Calculated properties

Task: estimate the r2SCAN+U result for Mg2HgNi3O6 [R-3m].
Answer: average volume per atom 10.3 Å³ per atom

Q: What does r2SCAN+rVV10 give for HfSn₂O₆ [Cmmm, no. 65]?
A: The average volume per atom is 12.2 Å³ per atom.

Task: estimate the DFT-r2SCAN result for Al₂SiN₃ [Pmn2₁, no. 31].
Answer: average volume per atom 11.1 Å³ per atom

Task: estimate the DFT-PBEsol result for Co₂Pd₂Te [Fdd2, no. 43].
Answer: average volume per atom 14.4 Å³ per atom

Q: What does r2SCAN+rVV10 give for HfZrSn2O6 [R3m]?
A: The average volume per atom is 14.4 Å³ per atom.

Task: estimate the DFT-r2SCAN result for Sr₂AlS₃ [P2/c, no. 13].
Answer: average volume per atom 26.8 Å³ per atom

Task: estimate the r2SCAN+rVV10 result for Y₂RuO₇ [P-1, no. 2].
Answer: average volume per atom 13.7 Å³ per atom

Task: estimate the DFT-r2SCAN result for NbGe₃ [P4/mmm, no. 123].
Answer: average volume per atom 18.8 Å³ per atom

As measured, CrSb2 (Pnnm) has a volume of 22.59 Å³/atom (diffraction).
Q: What does r2SCAN+rVV10 give for CrSb2 [Pnnm]?
A: The average volume per atom is 23.1 Å³ per atom.

Task: estimate the DFT-r2SCAN result for In2SiO5 [Pbcm].
Answer: average volume per atom 14.5 Å³ per atom

Task: estimate the vdW-DF3-opt2 result for Bi₂PdB₈N₈ [R-3m, no. 166].
Answer: average volume per atom 13.2 Å³ per atom

Task: estimate the r2SCAN+rVV10 result for ZnAl₂TiS₆ [Cm, no. 8] (NM calculation).
Answer: average volume per atom 18.4 Å³ per atom